formula, symmetry, system, functional, remark, formation energy from the elements [eV per atom], expt.
SrPtCl6, R-3m, -, PET-OMat-S (machine-learned potential), doubtful: it includes the strain energy of another functional's geometry, -1.37, -
strontium metaplumbate, Pm-3m, -, r2SCAN+rVV10, -, -1.88, "SrPbO3 (Pnma): formation enthalpy -949.4 kJ/mol (powder, 298.15 K, isoperibol solution calorimetry in 6M HCl)"
B4P3Sb, Amm2, -, LDA, -, -0.14, -
Ti4NbCu3, P4/mmm, -, MS1, doubtful: it includes the strain energy of another functional's geometry, -0.08, -
Pb2HgS2Te, Cm, -, PBEsol, -, -0.30, -
Ni7Ge2Si2, P3m1, -, SevenNet-l3i5 (machine-learned potential), -, -0.37, -
Mo2GaC MAX phase, -, -, RPA@r2SCAN, -, -0.15, -
cadmium metasilicate, Pnma, -, PBEsol, -, -2.00, CdSiO3 (phase not stated): formation enthalpy -2.467 eV/atom (298 K)
Ta3SiC, Cmcm, -, HSE06, -, -0.75, -
TaSn4S6Se4, P3m1, -, BEEF-vdW, -, -0.46, -
Ti3IrPdIn3, P-6, -, PBEsol, -, -0.49, -
HfMnIrSn, F-43m, -, SCAN, -, -0.48, -
ZrS, P-62m, -, SCAN, doubtful: it includes the strain energy of another functional's geometry, -1.59, -
TaPd7, I4/mmm, -, PET-OMat-S (machine-learned potential), -, -0.33, -
Pu4BiAs3, Pm-3m, -, r2SCAN, -, -1.23, -
Mg2PbZnS4, P3m1, -, MACE-MPA-0 (machine-learned potential), -, -0.97, -
MoMnFeAl, F-43m, -, PBEsol, -, -0.25, -
AgPbI3, Cmcm, -, AM05, -, -0.61, -
Hf2FeNi9, P4/mmm, -, LDA, doubtful: it includes the strain energy of another functional's geometry, -0.36, -
CuGaBr4, I-4, -, PBEsol, -, -0.79, -
Ta3PdIr2, P4/mmm, -, PBEsol, -, -0.50, -
Hf2Rh2Zn, Immm, -, vdW-DF-C09, doubtful: it includes the strain energy of another functional's geometry, -0.66, -
Cu2CoGeSe4, I-42m, -, PBEsol, not the ground state, -0.17, -
Co8BC3, C2/m, spins ferromagnetic, optB86b-vdW, doubtful: it includes the strain energy of another functional's geometry, 0.02, -